Benchmark for C2H10N2S4W (P212121)

Volume: calculated: r²SCAN+rVV10 12.26 Å³/atom | measured: 12.54 Å³/atom (293 K, diffraction)